Calculated properties

1. NbSSe, 2D form, biaxially strained in plane by +0.75%: PET-OMAD-S (machine-learned potential) (remark: without LO-TO splitting) highest optical phonon frequency at Γ 349 cm⁻¹
2. Y2ScInN4 in Cm, +1% biaxial strain in the (001) plane: PBEsol calculated Eg 0.9 eV
3. hexagonal NiS, initial space group P63/mmc: r2SCAN cell volume per atom 13 A^3/atom [experimental value: volume 13.60 Å³/atom (diffraction)]
4. ClOSc in P4/nmm: r2SCAN (remark: without LO-TO splitting) highest optical phonon frequency at Γ 625 cm⁻¹